DFT-r2SCAN run on V2Rh5Si (Pbam) finished: maximum magnetic moment on an individual atom = 1.10 Bohr magnetons, J_s = 0.00 T, Fermi-level spin polarization magnitude = 0.00 %, energy of the lowest non-ferromagnetic order relative to the ferromagnetic state = -7.7 meV per magnetic atom
DFT-r2SCAN run on RuIrO4 (Cmmm) (remark: the magnetic order is undecided) finished: maximum magnetic moment on an individual atom = 0.38 Bohr magnetons, J_s = 0.04 T, Fermi-level spin polarization magnitude = 9 %, energy of the lowest non-ferromagnetic order relative to the ferromagnetic state = 1 meV per magnetic atom
DFT-r2SCAN run on CoFeZr (Imma, No. 74) finished: maximum magnetic moment on an individual atom = 2.56 Bohr magnetons, J_s = 0.75 T, Fermi-level spin polarization magnitude = 14 %, energy of the lowest non-ferromagnetic order relative to the ferromagnetic state = 35 meV per magnetic atom
r2SCAN+U run on SrMn7O12 (Im-3) finished: maximum magnetic moment on an individual atom = 3.46 Bohr magnetons, J_s = 1.54 T, Fermi-level spin polarization magnitude = 100 %, energy of the lowest non-ferromagnetic order relative to the ferromagnetic state = 23 meV per magnetic atom
DFT-r2SCAN run on Al₄Ni₁₅V (P4/mmm, No. 123) (remark: the magnetic order is undecided) finished: maximum magnetic moment on an individual atom = 0.38 Bohr magnetons, J_s = 0.14 T, Fermi-level spin polarization magnitude = 64 %, energy of the lowest non-ferromagnetic order relative to the ferromagnetic state = 0.0 meV per magnetic atom
DFT-HSE06 run on LiCoCrO4 (Imma) finished: maximum magnetic moment on an individual atom = 1.68 Bohr magnetons, J_s = 0.36 T, energy of the lowest non-ferromagnetic order relative to the ferromagnetic state = 3 meV per magnetic atom
r2SCAN+U+rVV10 run on V6O11 (P-1) finished: maximum magnetic moment on an individual atom = 1.38 Bohr magnetons, J_s = 0.55 T, energy of the lowest non-ferromagnetic order relative to the ferromagnetic state = 5 meV per magnetic atom
DFT-r2SCAN run on L10 MnGa (P4/mmm) finished: maximum magnetic moment on an individual atom = 3.44 Bohr magnetons, J_s = 0.00 T, Fermi-level spin polarization magnitude = 0.00 %, energy of the lowest non-ferromagnetic order relative to the ferromagnetic state = -73 meV per magnetic atom [lab value: MnGa (L1_0, P4/mmm): saturation magnetisation 0.78 T]
DFT-r2SCAN run on double perovskite MoMnBa₂O₆ finished: maximum magnetic moment on an individual atom = 4.13 Bohr magnetons, J_s = 0.00 T, energy of the lowest non-ferromagnetic order relative to the ferromagnetic state = -23 meV per magnetic atom [lab value: ordered moment 3.87 μB (for Mn, 1.5 K, neutron powder diffraction)]
DFT-r2SCAN run on millerite (NiS) finished: maximum magnetic moment on an individual atom = 0.57 Bohr magnetons, J_s = 0.00 T, Fermi-level spin polarization magnitude = 0.00 %, energy of the lowest non-ferromagnetic order relative to the ferromagnetic state = -5 meV per magnetic atom [lab value: NiS (B8 (NiAs type), P63/mmc): ordered moment 1.5 μB (for Ni, at 0 K)]
DFT-r2SCAN run on CrCuS₂ (R3m, No. 160) finished: maximum magnetic moment on an individual atom = 2.75 Bohr magnetons, J_s = 0.00 T, energy of the lowest non-ferromagnetic order relative to the ferromagnetic state = -4 meV per magnetic atom [lab value: ordered moment 2.37 μB (for Cr, by neutron diffraction)]
DFT-r2SCAN run on Mn5Ga3Ge2 (Cmcm) (remark: the magnetic order is undecided) finished: maximum magnetic moment on an individual atom = 3.52 Bohr magnetons, J_s = 0.00 T, Fermi-level spin polarization magnitude = 0.00 %, energy of the lowest non-ferromagnetic order relative to the ferromagnetic state = -15 meV per magnetic atom